{"compound": "Rh2CaP", "space_group": "No. 63", "method": "r²SCAN", "cell volume per atom [Å3/atom]": 17.1}
{"compound": "Mn3Fe9Sn8", "space_group": "R-3m", "method": "r²SCAN", "cell volume per atom [Å3/atom]": 17.0}
{"compound": "LaInTe2", "space_group": "R-3m", "method": "r2SCAN+rVV10", "cell volume per atom [Å3/atom]": 36.5}
{"compound": "Si33C31", "space_group": "Pm", "system": "neutral Si vacancy, Si-rich", "method": "r²SCAN", "ΔE_f [eV]": 0.15}
{"compound": "Hf3N4", "space_group": "No. 217", "method": "r²SCAN", "net magnetization [Bohr magnetons per atom]": 0.00}
{"compound": "Ge2NbOF7", "space_group": "No. 7", "method": "r2SCAN+rVV10", "theoretical band gap [eV]": 3.71}
{"compound": "AlYI6", "space_group": "No. 2", "method": "r2SCAN+rVV10", "mass density [g cm⁻³]": 4.40, "energy relative to competing phases [meV per atom]": 27, "cohesive energy (E_coh) [eV atom⁻¹]": 3.25}
{"compound": "NaInSi2O6", "space_group": "C2/c", "system": "no spin", "method": "r²SCAN", "cell volume per atom [Å3/atom]": 11.7, "expt.": "NaInSi2O6 (C2/c): volume 11.59 Å³/atom (diffraction)"}
{"compound": "Mo3Ir2O12", "space_group": "No. 198", "system": "(210) face", "method": "PET-MAD", "machine learning force field (MLFF) energy of nondissociative H2O adsorption at MLFF-relaxed geometries [eV]": -0.81}
{"compound": "ZrHf2Si2Se", "space_group": "No. 59", "method": "r²SCAN", "E_f [eV atom⁻¹]": -1.05}
{"compound": "ThAu2InAl", "space_group": "Pnma", "system": "(001) surface", "method": "r²SCAN", "remark": "on (001), with the saddle 0.48 eV below the gas", "r2SCAN NH3(g) dissociative chemisorption barrier [eV]": 0.00}
{"compound": "Ba4SiTe2", "space_group": "No. 122", "method": "HSE", "theoretical band gap [eV]": 1.02}